- BeHg4Te5 [I-4]: HSE06 lattice parameter a 10.04 Å, lattice parameter c 6.378 Å, mass per unit volume 7.488 g/cc, mean distance to the closest neighbouring atom 2.644 Å
- Sc3Ir2Zn [P4/mmm]: r2SCAN lattice parameter a 3.204 Å, lattice parameter c 10.03 Å, mass per unit volume 9.427 g/cc, mean distance to the closest neighbouring atom 2.792 Å
- ordered TiMoSe2.5Te1.5 [P3m1], +3% biaxial strain in the (0001) plane: r2SCAN+rVV10 lattice parameter a 3.583 Å, lattice parameter c 26.36 Å, mass per unit volume 6.038 g/cc, mean distance to the closest neighbouring atom 2.622 Å, minimum first-shell distance around Mo 2.582 Å, distance from Mo to its farthest first-shell neighbor 2.742 Å
- CaF2 [Fm-3m]: r2SCAN lattice parameter a 5.439 Å, mass per unit volume 3.223 g/cc, mean distance to the closest neighbouring atom 2.355 Å, mean F–neighbor distance (4 nearest neighbors) 2.355 Å; vs experiment: a = 5.46 Å (host lattice for dilute Eu2+ doping), density = 3.2 g/cm³ (fluorite)
- BaMgPd2Zn2 [P-3m1], +0.5% biaxial strain in the (11-20) plane: r2SCAN lattice parameter a 4.443 Å, lattice parameter c 7.621 Å, mass per unit volume 6.473 g/cc, mean distance to the closest neighbouring atom 2.774 Å, minimum first-shell distance around Pd 2.556 Å, distance from Pd to its farthest first-shell neighbor 2.889 Å
- Sc2GaN3 [I4/mmm], -1% biaxial strain in the (001) plane: HSE06 lattice parameter a 3.108 Å, lattice parameter c 13.26 Å, mass per unit volume 5.227 g/cc, mean distance to the closest neighbouring atom 2.162 Å, minimum first-shell distance around Sc 2.158 Å, distance from Sc to its farthest first-shell neighbor 2.308 Å
- bismuthinite (Bi2S3), +1.5% biaxial strain in the (100) plane: r2SCAN+D3(BJ) lattice parameter a 11.20 Å, b 4.042 Å, lattice parameter c 11.24 Å, mass per unit volume 6.710 g/cc, mean distance to the closest neighbouring atom 2.647 Å, minimum first-shell distance around S 2.593 Å; vs experiment: Bi2S3 (Pnma): a = 11.345, b = 3.994, c = 11.193 Å (diffraction, on the paper's own axes); unstrained Bi2S3 (bismuthinite, Pnma): density = 6.78 g/cm³
- AgIn5S4Se4 [P-42m]: r2SCAN lattice parameter a 5.748 Å, lattice parameter c 11.69 Å, mass per unit volume 4.842 g/cc, mean distance to the closest neighbouring atom 2.536 Å
- Ti4Ru [I4/m]: r2SCAN lattice parameter a 7.205 Å, lattice parameter c 3.086 Å, mass per unit volume 6.064 g/cc, mean distance to the closest neighbouring atom 2.628 Å
- wurtz-stannite Cu2ZnSiS4: r2SCAN lattice parameter a 7.312 Å, b 6.410 Å, lattice parameter c 6.115 Å, mass per unit volume 4.042 g/cc, mean distance to the closest neighbouring atom 2.199 Å, minimum first-shell distance around Zn 2.319 Å; vs experiment: a = 7.437, b = 6.4, c = 6.139 Å (single crystal, 296 K, single-crystal X-ray diffraction, on the paper's own axes), density = 3.97 g/cm³ (orthorhombic wurtz-stannite, calculated from X-ray cell)
- ordered Ge0.125Si0.875 [Pmm2], +2% uniaxial strain along [001]: r2SCAN lattice parameter a 3.848 Å, b 7.695 Å, lattice parameter c 5.566 Å, mass per unit volume 2.713 g/cc, mean distance to the closest neighbouring atom 2.366 Å, minimum first-shell distance around Si 2.359 Å
- orthorhombic NiSi [Pnma], +1% biaxial strain in the (100) plane: r2SCAN lattice parameter a 5.094 Å, b 3.356 Å, lattice parameter c 5.635 Å, mass per unit volume 5.983 g/cc, mean distance to the closest neighbouring atom 2.269 Å, minimum first-shell distance around Si 2.269 Å; vs experiment: NiSi (Pnma): a = 5.15, b = 3.35, c = 5.6 Å (powder, X-ray diffraction, on the paper's own axes); unstrained NiSi (orthorhombic, Pnma): density = 5.92 g/cm³ (theoretical density)
- LiNbO3-type ZnSnO3 [R3c], +1.5% uniaxial strain along [0001]: r2SCAN lattice parameter a 5.249 Å, lattice parameter c 14.23 Å, mass per unit volume 6.808 g/cc, mean distance to the closest neighbouring atom 2.004 Å, minimum first-shell distance around Sn 2.047 Å, distance from Sn to its farthest first-shell neighbor 2.104 Å; vs experiment: unstrained ZnSnO3 (R3c): a = 5.262, c = 14.003 Å (powder)
- ordered Mg0.5Zn0.5O [P4/mmm], at 10 GPa: r2SCAN lattice parameter a 2.950 Å, lattice parameter c 4.165 Å, mass per unit volume 5.573 g/cc, mean distance to the closest neighbouring atom 2.083 Å, minimum first-shell distance around O 2.083 Å, distance from O to its farthest first-shell neighbor 2.086 Å
- NaBeP [P6_3/mmc]: r2SCAN lattice parameter a 3.678 Å, lattice parameter c 8.736 Å, mass per unit volume 2.043 g/cc, mean distance to the closest neighbouring atom 2.431 Å, mean P–neighbor distance (3 nearest neighbors) 2.123 Å
- Ga7P3As3Sb [R3m], +2.4% uniaxial strain along [0001]: r2SCAN lattice parameter a 3.973 Å, lattice parameter c 70.13 Å, mass per unit volume 4.821 g/cc, mean distance to the closest neighbouring atom 2.429 Å, minimum first-shell distance around Ga 2.378 Å, distance from Ga to its farthest first-shell neighbor 2.682 Å
- Zn2SiO4-III, +1% biaxial strain in the (010) plane: r2SCAN lattice parameter a 10.38 Å, b 6.593 Å, lattice parameter c 5.115 Å, mass per unit volume 4.227 g/cc, mean distance to the closest neighbouring atom 1.726 Å, minimum first-shell distance around O 1.630 Å; vs experiment: Zn2SiO4 (Pnma): a = 10.29, b = 6.671, c = 5.069 Å (synchrotron powder XRD, on the paper's own axes); unstrained Zn2SiO4 (willemite, R-3): density = 4 g/cm³ (specific gravity)
- HfTi2SiC4 [P3m1]: r2SCAN lattice parameter a 3.369 Å, lattice parameter c 10.61 Å, mass per unit volume 5.579 g/cc, mean distance to the closest neighbouring atom 1.987 Å
- ordered Mg0.5Cd0.5SiP2 [I-4], +1.2% biaxial strain in the (001) plane: HSE06 lattice parameter a 5.767 Å, lattice parameter c 10.19 Å, mass per unit volume 3.105 g/cc, mean distance to the closest neighbouring atom 2.334 Å, minimum first-shell distance around P 2.255 Å, distance from P to its farthest first-shell neighbor 2.590 Å
- OsHBr6 [C2/m]: r2SCAN+D3(BJ) lattice parameter a 6.554 Å, b 11.15 Å, lattice parameter c 6.381 Å, mass per unit volume 5.165 g/cc, mean distance to the closest neighbouring atom 2.160 Å, β angle of the conventional unit cell 112.4 degrees
- YTaN2O [Pmc2_1]: r2SCAN lattice parameter a 3.959 Å, b 5.566 Å, lattice parameter c 5.720 Å, mass per unit volume 8.270 g/cc, mean distance to the closest neighbouring atom 2.029 Å
- MgNi2In [P6_3/mmc]: r2SCAN lattice parameter a 4.276 Å, lattice parameter c 7.583 Å, mass per unit volume 7.094 g/cc, mean distance to the closest neighbouring atom 2.489 Å
- B5N4P [I-4], +2.4% uniaxial strain along [001]: r2SCAN lattice parameter a 6.024 Å, lattice parameter c 3.915 Å, mass per unit volume 3.297 g/cc, mean distance to the closest neighbouring atom 1.623 Å, minimum first-shell distance around B 1.594 Å, distance from B to its farthest first-shell neighbor 1.848 Å
- Ge2Si [Imm2], -1.5% uniaxial strain along [001]: PBEsol lattice parameter a 3.966 Å, b 11.89 Å, lattice parameter c 5.494 Å, mass per unit volume 4.444 g/cc, mean distance to the closest neighbouring atom 2.400 Å, minimum first-shell distance around Ge 2.392 Å
- ordered Hg0.5Zn0.5Te [I-42d], at 3 GPa: HSE06 lattice parameter a 6.235 Å, lattice parameter c 12.39 Å, mass per unit volume 7.184 g/cc, mean distance to the closest neighbouring atom 2.654 Å, minimum first-shell distance around Te 2.612 Å, distance from Te to its farthest first-shell neighbor 2.783 Å
- AlBN2 [P3m1], at 10 GPa: r2SCAN lattice parameter a 2.820 Å, lattice parameter c 4.604 Å, mass per unit volume 3.447 g/cc, mean distance to the closest neighbouring atom 1.625 Å, minimum first-shell distance around N 1.507 Å, distance from N to its farthest first-shell neighbor 1.861 Å
- β-cristobalite SiO2 [I-42d]: HSE06 lattice parameter a 5.017 Å, lattice parameter c 7.326 Å, mass per unit volume 2.164 g/cc, mean distance to the closest neighbouring atom 1.610 Å, minimum first-shell distance around O 1.610 Å, distance from O to its farthest first-shell neighbor 1.610 Å; vs experiment: a = 5.07, c = 7.17 Å (β-cristobalite); SiO2 (tridymite, orthorhombic): density = 2.27 g/cm³
- La3O4Br [P4/mmm]: r2SCAN lattice parameter a 4.106 Å, lattice parameter c 9.527 Å, mass per unit volume 5.795 g/cc, mean distance to the closest neighbouring atom 2.498 Å
- GaBP2 [R3m], +1% biaxial strain in the (0001) plane: r2SCAN lattice parameter a 3.563 Å, lattice parameter c 17.55 Å, mass per unit volume 3.678 g/cc, mean distance to the closest neighbouring atom 2.082 Å, minimum first-shell distance around B 1.961 Å, distance from B to its farthest first-shell neighbor 2.146 Å
- Cs2AuH5 [I4mm]: r2SCAN lattice parameter a 6.278 Å, lattice parameter c 9.412 Å, mass per unit volume 4.188 g/cc, mean distance to the closest neighbouring atom 2.053 Å
- B20 RhSn: r2SCAN lattice parameter a 5.154 Å, mass per unit volume 10.75 g/cc, mean distance to the closest neighbouring atom 2.694 Å; vs experiment: a = 5.133 Å (FeSi type (B20))
- TiPt4Al [Cmmm], +2% biaxial strain in the (001) plane: r2SCAN lattice parameter a 4.137 Å, b 11.41 Å, lattice parameter c 3.871 Å, mass per unit volume 15.54 g/cc, mean distance to the closest neighbouring atom 2.603 Å, minimum first-shell distance around Pt 2.581 Å